Crystal	Space group	Case	Functional	Calculated band-gap energy [eV]	lab value
LiFeF$_{6}$	R$\bar{3}$	+5.4% shear strain between [0001] and [11-20]	evGW0@r2SCAN	6.44	-
ordered Si$_{0.5}$Ge$_{0.25}$Sn$_{0.25}$	Fmm2	at 3 GPa	HSE06	0.44	-
CaAs$_{2}$O$_{6}$	P$\bar{3}$1m	-	SCAN0	6.70	-
YNiSiN	P4/nmm	on the lattice of LaNiSiN	BEEF-vdW	0.00	-
ZnAl$_{2}$GeN$_{4}$	I$\bar{4}$2m	-	PBE0	4.94	-
zirconium monoarsenide	R3m	-	MS1	0.00	ZrAs (P63/mmc): band gap 0 eV (metallic, no gap)
Ca$_{2}$MgPAs	Cmc2$_{1}$	+2.4% biaxial strain in the (010) plane	DD-PBE0	1.91	-
TaW$_{2}$	Cmme	-	r²SCAN	0.00	-